Simulation summary

double hexagonal close-packed La was studied in DFT-PBEsol (remark: doubtful), where its mean Fermi velocity equals 2.477 10⁵ m/s. hcp Y (space group P63/mmc) was studied in DFT (r2SCAN), where its mean Fermi velocity equals 2.855 10⁵ m/s, its Drude plasma energy (mean over directions) equals 3.921 eV, its Drude plasma energy (in the basal plane) equals 3.221 eV, its Drude plasma energy (along c) equals 5.036 eV, its resistivity times mean free path, ρλ (mean over directions) equals 10.75 10⁻¹⁶ Ω m² and its resistivity times mean free path, ρλ (in the basal plane) equals 16.36 10⁻¹⁶ Ω m². LuIn$_{3}$ (space group #221) was studied in DFT-PBEsol (remark: doubtful), where its mean Fermi velocity equals 7.275 10⁵ m/s. TaTiMo (space group #156) was studied in AM05 (remark: doubtful), where its mean Fermi velocity equals 3.227 10⁵ m/s. Within DFT-PBEsol, B2 AuZn (space group #221) (remark: doubtful) is found to have a mean Fermi velocity of 16.05 10⁵ m/s. Within PW91, D022 VAl$_{3}$ (+1% isotropic strain within the (001) plane) is found to have a mean Fermi velocity of 2.093 10⁵ m/s, an energy relative to the unstrained cell of 2.993 meV/atom and a mean in-plane stress, positive in tension of 2.928 GPa. Within DFT-PBE, LaPb$_{3}$ (space group #221) (remark: doubtful) is found to have a mean Fermi velocity of 5.006 10⁵ m/s. Within DFT-PBEsol, B2 ZrRu (space group Pm-3m) (+3% biaxial strain in the (001) plane, other dimensions held) (remark: doubtful) is found to have a mean Fermi velocity of 5.557 10⁵ m/s. B2 CuPd (space group #221) was studied in DFT (r2SCAN), where its mean Fermi velocity equals 4.333 10⁵ m/s, its Drude plasma energy (mean over directions) equals 5.973 eV and its resistivity times mean free path, ρλ (mean over directions) equals 9.636 10⁻¹⁶ Ω m². TiS (space group #187) was studied in DFT (LDA), where its mean Fermi velocity equals 2.238 10⁵ m/s. Within DFT (r2SCAN), Ag (-0.75% isotropic strain within the (001) plane) is found to have a mean Fermi velocity of 14.68 10⁵ m/s, a Drude plasma energy (mean over directions) of 9.352 eV, a Drude plasma energy (in the basal plane) of 9.351 eV, a Drude plasma energy (along c) of 9.354 eV, a resistivity times mean free path, ρλ (mean over directions) of 8.461 10⁻¹⁶ Ω m² and a resistivity times mean free path, ρλ (in the basal plane) of 8.479 10⁻¹⁶ Ω m². When unstrained Ag (Fm-3m) is measured, the plasma energy is 9.01 eV (Drude fit by eye to infrared optical constants), the plasma energy is 9 eV (approximate, Drude plasma energy) and the plasma energy is 9.1 eV (Drude model parameter). AuCu3-type YIn$_{3}$ (space group #221) (-1.5% isotropic strain within the (001) plane) was studied in DFT-PBEsol (remark: doubtful), where its mean Fermi velocity equals 7.035 10⁵ m/s. AlAg (space group #156) (constrained to the AlCu lattice) was studied in DFT-PBE (remark: doubtful), where its mean Fermi velocity equals 7.519 10⁵ m/s. cubic ReO3 (space group Pm-3m) was studied in DFT-PBE, where its mean Fermi velocity equals 8.687 10⁵ m/s. Within DFT (r2SCAN), In$_{2}$NSb (space group #160) (remark: doubtful) is found to have a mean Fermi velocity of 5.084 10⁵ m/s. B11 TiAg (space group P4/nmm) (-1.5% biaxial strain in the (001) plane) was studied in revPBE (remark: doubtful), where its mean Fermi velocity equals 2.530 10⁵ m/s and its energy relative to the unstrained cell equals 3.055 meV/atom.